DFT results

With PBE, we obtain for an isolated sheet of VS2 an electron affinity χ of 5.89 eV.
With mBJ, we obtain for K6Si2O7 in P21/c (ε_[010] = +2.4%, uniaxial) a computed bandgap of 6.75 eV.
Calculations on AuCs2PBr6 in P4/mmm with WC (remark: doubtful: it includes the strain energy of another functional's geometry) yield an E_f of -1.09 eV per atom.
Calculations on Ge2STe in Cm (-1.2% uniaxial strain along [100]) with rev-vdW-DF2 yield a computed bandgap of 0.75 eV.
With PET-OMAD-S (machine-learned potential), we obtain for orthorhombic GeS in Pnma (remark: doubtful: it includes the strain energy of another functional's geometry) a total energy with respect to the NaCl-type structure of -31.64 meV per atom.
Calculations on CrB-type MoB (at 2.5 GPa) with r2SCAN yield a maximum distance from B to its first-shell neighbors of 1.842 Å and a volumetric strain of -0.763 %.
Calculations on Al6CuPt2NiCo2 in Pmm2 (ε_[001] = +1.6%, uniaxial) with PBEsol yield a maximum distance from Co to its first-shell neighbors of 2.548 Å and an avg. transverse strain ε_T of -0.498 %.
Calculations on PtAg in P-6m2 with PBEsol yield a V/N of 15.6 Å3/atom.
With MACE-MPA-0 (machine-learned potential), we obtain for Sn2Ag3Cu3 in Pmm2 a V/N of 17.1 Å3/atom.
Calculations on SiO2 in P6222 (ε_[11-20] = -1%, uniaxial) with PBE yield a V/N of 14.0 Å3/atom. Experimentally, unstrained SiO2 (P6222) has a volume of 13.23 Å³/atom (diffraction).
With GLLB-SC, we obtain for spinel Sn3N4 in Fd-3m (remark: doubtful) a hole effective mass m_h* harmonically averaged over directions of 0.912 m_e.
Calculations on HgZnMg2STe3 in Pmm2 (ε_biax = -0.5% in the (001) plane) with MACE-MPA-0 (machine-learned potential) yield a V/N of 31.1 Å3/atom.
Calculations on Al2YLaO6 in R32 (under biaxial strain of +2% in the (0001) plane, other dimensions fixed) with PET-MAD-S 1.6 (machine-learned potential) yield a strain energy of 12.38 meV per atom and a mean biaxial stress (tension positive) of 9.068 GPa.
Calculations on SnCdCu2O4 in C2/m (under biaxial strain of +1.5% in the (001) plane, other dimensions fixed) with HSEsol yield a computed bandgap of 1.26 eV.
Calculations on LaScP in I4/mmm with PBEsol (remark: doubtful: the average over energy may be far from the value at the Fermi level itself, and can even change the other way) yield an average DOS within approximately ±0.2 eV of the Fermi level of 1.327 states/eV per atom.
Calculations on AlGa2In3P6 in Cm with PBEsol yield a V/N of 22.7 Å3/atom.